Simulation summary

* scheelite-type VHoO4: DFT-r2SCAN (remark: without LO-TO splitting) highest phonon wavenumber at q = 0 (without LO–TO splitting) 849 1/cm; vs experimental value: VHoO4 (I41/amd): highest zone-centre phonon 891 cm⁻¹ (Raman)
* orthorhombic FeNd3O6 (Cmc21, orthorhombic): DFT-r2SCAN (remark: without LO-TO splitting) highest phonon wavenumber at q = 0 (without LO–TO splitting) 643 1/cm
* Tb3AuO6 (P-1): r2SCANh (remark: without LO-TO splitting) highest phonon wavenumber at q = 0 (without LO–TO splitting) 666 1/cm
* rhombohedral Sr6ScGaB6O18 (R-3, rhombohedral): r2SCANh (remark: without LO-TO splitting) highest phonon wavenumber at q = 0 (without LO–TO splitting) 1341 1/cm
* tetragonal MoSn2O6 (P42/mnm, tetragonal): HSEsol (remark: without LO-TO splitting) highest phonon wavenumber at q = 0 (without LO–TO splitting) 790 1/cm
* triclinic Pt3Ba4O9 (P1, triclinic): r2SCAN0 (remark: without LO-TO splitting) highest phonon wavenumber at q = 0 (without LO–TO splitting) 679 1/cm
* gurimite (V2Ba3O8): r2SCANh (remark: without LO-TO splitting) highest phonon wavenumber at q = 0 (without LO–TO splitting) 890 1/cm
* SrV2O5 (Pmmn): r2SCAN+U (remark: without LO-TO splitting) highest phonon wavenumber at q = 0 (without LO–TO splitting) 946 1/cm
* Mo2O4(P2O7) (Pnma): r2SCAN+U (remark: without LO-TO splitting) highest phonon wavenumber at q = 0 (without LO–TO splitting) 1276 1/cm
* monoclinic Nb2Mg3O8 (C2/c, monoclinic): r2SCAN+U (remark: without LO-TO splitting) highest phonon wavenumber at q = 0 (without LO–TO splitting) 886 1/cm
* orthorhombic TiSc2O5 (Cmc21, orthorhombic): DFT-r2SCAN (remark: without LO-TO splitting) highest phonon wavenumber at q = 0 (without LO–TO splitting) 745 1/cm
* rhombohedral Al2CO (R-3m, rhombohedral): DFT-r2SCAN (remark: without LO-TO splitting) highest phonon wavenumber at q = 0 (without LO–TO splitting) 786 1/cm
* spinel MgLu2S4: r2SCAN0 (remark: without LO-TO splitting) highest phonon wavenumber at q = 0 (without LO–TO splitting) 351 1/cm
* cubic VMg3O4 (Pm-3m, cubic): r2SCAN+U (remark: without LO-TO splitting) highest phonon wavenumber at q = 0 (without LO–TO splitting) 535 1/cm
* rhombohedral SrHfB2O6 (R-3, rhombohedral): PBE0 (remark: without LO-TO splitting) highest phonon wavenumber at q = 0 (without LO–TO splitting) 1272 1/cm
* stannite GaZn2CuS4: DFT-r2SCAN (remark: without LO-TO splitting) highest phonon wavenumber at q = 0 (without LO–TO splitting) 353 1/cm
* chalcopyrite SnZnP2: HSEsol (remark: without LO-TO splitting) highest phonon wavenumber at q = 0 (without LO–TO splitting) 369 1/cm
* tetragonal CaSr2BN3 (P4/mmm, tetragonal): DFT-r2SCAN (remark: without LO-TO splitting) highest phonon wavenumber at q = 0 (without LO–TO splitting) 1712 1/cm
* monoclinic Sr2GeO4 (P21/c, monoclinic): DFT-HSE06 (remark: without LO-TO splitting) highest phonon wavenumber at q = 0 (without LO–TO splitting) 809 1/cm
* monoclinic Mn2BaO4 (P21/m, monoclinic): r2SCAN+U (remark: without LO-TO splitting) highest phonon wavenumber at q = 0 (without LO–TO splitting) 635 1/cm
* rhombohedral AlGeTe3 (R-3, rhombohedral): r2SCAN+rVV10 (remark: without LO-TO splitting) highest phonon wavenumber at q = 0 (without LO–TO splitting) 295 1/cm
* NaBiTe2 (Fd-3m): r2SCAN+rVV10 (remark: without LO-TO splitting) highest phonon wavenumber at q = 0 (without LO–TO splitting) 147 1/cm
* tetragonal MgNaPS4 (I-4, tetragonal): HSEsol (remark: without LO-TO splitting) highest phonon wavenumber at q = 0 (without LO–TO splitting) 576 1/cm
* orthorhombic ZnErCsSe3 (Cmcm, orthorhombic): HSEsol (remark: without LO-TO splitting) highest phonon wavenumber at q = 0 (without LO–TO splitting) 240 1/cm